Calculated properties

| Formula | Symmetry | Theory | Remark | Highest zone-center phonon [cm-1] | expt. |
|---|---|---|---|---|---|
| CaPb2O3 | I4/mmm | DFT-r2SCAN | without LO-TO splitting | 427 | - |
| TlLu(SO4)2 | P-3 | r2SCAN+rVV10 | without LO-TO splitting | 1275 | - |
| AgPbF3 | R3c | DFT-r2SCAN | without LO-TO splitting | 328 | - |
| Ga2TeSe2 | Cc | DFT-r2SCAN | without LO-TO splitting | 275 | - |
| claudetite (As2O3) | P21/c | HSE06+D3 | without LO-TO splitting | 893 | highest zone-centre phonon 814 cm⁻¹ (Raman) |
| ZrCl4 | C2/m | r2SCAN+rVV10 | without LO-TO splitting | 385 | - |
| CsPbClF2 | I4mm | r2SCAN+rVV10 | without LO-TO splitting | 298 | - |
| pyrochlore-type La2Zr2O7 | - | DFT-r2SCAN | without LO-TO splitting | 737 | - |
| NaAlSi2O6 | P43212 | DFT-r2SCAN | without LO-TO splitting | 1152 | - |
| Sr5Au2O8 | I4/mmm | DFT-r2SCAN | without LO-TO splitting | 596 | - |
| K2ZrAs2O6 | R-3m | DFT-HSE06 | without LO-TO splitting | 784 | - |
| ErSc3O6 | Pcca | DFT-PBEsol | without LO-TO splitting | 670 | - |
| CsZnAlF6 | Imma | DFT-r2SCAN | without LO-TO splitting | 621 | - |
| Rb2C3O3 | P-62m | DFT-r2SCAN | without LO-TO splitting | 1826 | - |
| CaAg2S2 | P-3m1 | DFT-r2SCAN | without LO-TO splitting | 260 | - |
| AcGaO3 | Cm | r2SCAN+rVV10 | without LO-TO splitting | 662 | - |
| LiSc(SO4)2 | R3 | r2SCAN+rVV10 | without LO-TO splitting | 1350 | - |
| antifluorite Na2O | - | r2SCAN+rVV10 | without LO-TO splitting | 306 | - |
| PbYCuS3 | Cmcm | r2SCAN+rVV10 | without LO-TO splitting | 305 | - |
| Sr2NCl | R-3m | DFT-r2SCAN | without LO-TO splitting | 393 | - |
| RbBiF6 | R-3 | DFT-r2SCAN | without LO-TO splitting | 553 | - |
| CsVWO6 | P41 | DFT-r2SCAN | without LO-TO splitting | 962 | - |
| NaIO3 | R3c | DFT-r2SCAN | without LO-TO splitting | 791 | - |
| Na2Ti4O9 | C2/m | DFT-r2SCAN | without LO-TO splitting | 875 | - |
| LiInGe2Se4 | C2/m | r2SCAN+rVV10 | without LO-TO splitting | 232 | - |
| Ca2BN2(N3) | C2/m | DFT-HSE06 | without LO-TO splitting | 2188 | - |
| Ta2B2O7(C2O4) | Cm | r2SCAN+rVV10 | without LO-TO splitting | 1741 | - |
| PdAl2S4 | I4/m | r2SCAN+rVV10 | without LO-TO splitting | 505 | - |
| ZrV2O6Br2 | P-3m1 | DFT-r2SCAN | without LO-TO splitting | 993 | - |
| NaSH | P63mc | r2SCAN+rVV10 | without LO-TO splitting | 2680 | - |
| HgCl2 | Pnma | r2SCAN+rVV10 | without LO-TO splitting | 373 | - |
| Pb2AlTaO6 | Fm-3m | DFT-r2SCAN | without LO-TO splitting | 832 | - |